First-principles data

Within HSE06@PBE, InNaSe₂ [No. 166] (ε_biax = -3.6% in the (0001) plane) is found to have a calculated Eg of 1.6 eV.

MgCaO2 [R-3m] was studied in PBEsol, where its calculated Eg equals 4.4 eV.

Within r2SCAN, F₂HgNa [No. 166] is found to have a calculated Eg of 0.0 eV.

Within PBE0, CLi [No. 71] (ε_biax = +0.8% in the (001) plane) is found to have a calculated Eg of 5.4 eV.

ordered AlP₀.₅As₀.₅ [No. 160] was studied in PBE0, where its calculated Eg equals 2.6 eV.

Within LDA, Co₂Si₂Zr [No. 139] (at p = 15 GPa) is found to have a calculated Eg of 0.0 eV.

RuW2MoC4 [Pmm2] (on the lattice of TaW2MoC4) was studied in PBEsol, where its calculated Eg equals 0.0 eV.

AlCuTi [No. 216] was studied in WC, where its calculated Eg equals 0.0 eV.

Within WC, zinc-blende AlP ([111] axis strained uniaxially by +1%) is found to have a calculated Eg of 1.4 eV. Experimentally, unstrained AlP (F-43m) has a band gap of 2.45 eV (300 K).

Within PBE, C₂Hf [No. 191] (lattice parameters set to HfB₂ values) is found to have a calculated Eg of 0.0 eV.

B2 AgCd ([111] axis strained uniaxially by -1.2%) was studied in LDA, where its calculated Eg equals 0.0 eV. Measurements on unstrained AgCd (Pm-3m) find a band gap of 0 eV (metallic, no gap).

Nb3Sb [Pm-3n] (-3.6% uniaxial strain along [001], other dimensions held) was studied in r2SCAN, where its calculated Eg equals 0.0 eV. Measurements on unstrained Nb3Sb (A15, Pm-3n) find a band gap of 0 eV (a metal, no gap).

zinc-blende SeZn [No. 216] was studied in HSE06@PBE, where its calculated Eg equals 2.4 eV. Measurements on it find a band gap of 2.82 eV (zincblende, direct).

zinc-blende GaAs [F-43m] was studied in GW (G0W0@PBEsol), where its calculated Eg equals 1.3 eV. Experimentally, GaAs (F-43m) has a band gap of 1.42 eV (298 K, direct).

BLuS₃ [No. 167] was studied in HSE06@PBE, where its calculated Eg equals 3.3 eV.

Within GW (G0W0@PBE), rock-salt CaSe is found to have a calculated Eg of 3.6 eV. Experimentally, it has a band gap of 3.85 eV (NaCl type, single crystal, 2 K, indirect, X conduction band to Γ valence band).

Within GW (G0W0@PBEsol), AlBN₂ [No. 115] is found to have a calculated Eg of 4.5 eV.

ZnTe [F-43m] (at 0.5 GPa) was studied in PBE0@PBE, where its calculated Eg equals 3.0 eV. In the lab, ZnTe (cubic, F-43m) at ambient pressure shows a band gap of 2.26 eV (300 K).

Al₂LiPt [No. 225] was studied in LDA, where its calculated Eg equals 0.0 eV.

2H-CSi (ε_biax = +1% in the (0001) plane) was studied in GW (G0W0@PBE), where its calculated Eg equals 3.2 eV. Measurements on unstrained CSi (2H, P63mc) find a band gap of 3.33 eV.

D022 Al₃V ([110] axis strained uniaxially by -1.6%) was studied in PBEsol, where its calculated Eg equals 0.0 eV.

lonsdaleite Si (biaxially strained by +3% in the (0001) plane, cell otherwise fixed) was studied in PBE, where its calculated Eg equals 0.5 eV. Measurements on unstrained Si (4-layer polytype, P63/mmc) find a band gap of 1.2 eV (optical transmission).

B2 ScAg [Pm-3m] was studied in PBE+rVV10L, where its calculated Eg equals 0.0 eV.

Ge3Si [P-4m2] (+1.5% biaxial strain in the (001) plane) was studied in PBE0, where its calculated Eg equals 1.3 eV.